Calculations on intermetallic SrAgBi [Cmc21] with r2SCAN yield a volume of 30.2 Å^3/atom. Experimentally, SrAgBi (P63/mmc) has a volume of 29.10 Å³/atom (diffraction).

Calculations on intermetallic TiPd2Zn [I4/mmm] with PBEsol (remark: doubtful) yield an ab-plane electron-phonon resistivity at 300 K of 46.35 uOhm cm, an e-ph resistivity at 300 K (I ∥ c) of 39.20 uOhm cm, a λe-ph of 0.165 and an electronic mean free path ℓ at 300 K of 14.34 nm.

Calculations on K6OSI2 [Fm-3m] with HSE06 yield a theoretical lowest direct bandgap of 2.435 eV.

With HSE06+D3(BJ), we obtain for AgAuBr3Cl [Cc] a heat of formation of -0.44 eV per atom.

Calculations on Li2SnF6 [P-31m] with optB88-vdW yield a volume of 11.0 Å^3/atom.

Calculations on AcHgO6I [P312] (-1.5% biaxial strain in the (0001) plane) with r2SCAN yield a lowest zone-center optical phonon frequency (negative if imaginary) of -45.08 1/cm, a relative permittivity εr (electronic contribution, averaged over directions) of 3.794, a static refractive index n(0) averaged over directions of 1.948 and a refractive index difference ne − no of -0.120.

With BLYP, we obtain for InAuSb2 [P3m1] (on the lattice of InGaSb2) a density of electronic states g(E) within roughly 0.2 eV on either side of the Fermi level of 0.976 states/eV per atom and a Fermi velocity averaged over the Fermi surface of 3.705 10⁵ m/s.

With HSE06, we obtain for MoPt2-type WPt2 (-2.25% uniaxial deformation along [100], cell otherwise fixed) a density of electronic states g(E) within roughly 0.2 eV on either side of the Fermi level of 0.425 states/eV per atom and a Fermi velocity averaged over the Fermi surface of 7.041 10⁵ m/s.

Calculations on K6AgAuO2 [P-6m2] with AM05 yield a lowest zone-center optical phonon frequency (negative if imaginary) of 19.21 1/cm.

With HSE06, we obtain for ZrHfNbN3 (zirconium hafnium niobium nitride) [P3m1] (-1.5% biaxial strain parallel to (0001)) a theoretical VBM–CBM gap of 0.00 eV.

With MACE-MPA-0 (machine-learned potential), we obtain for intermetallic BaPt3Ag2 [P6/mmm] a volume of 20.8 Å^3/atom.

Calculations on Ti2SSeTe2 [Pm] with r2SCAN+rVV10 yield a heat of formation of -1.16 eV per atom.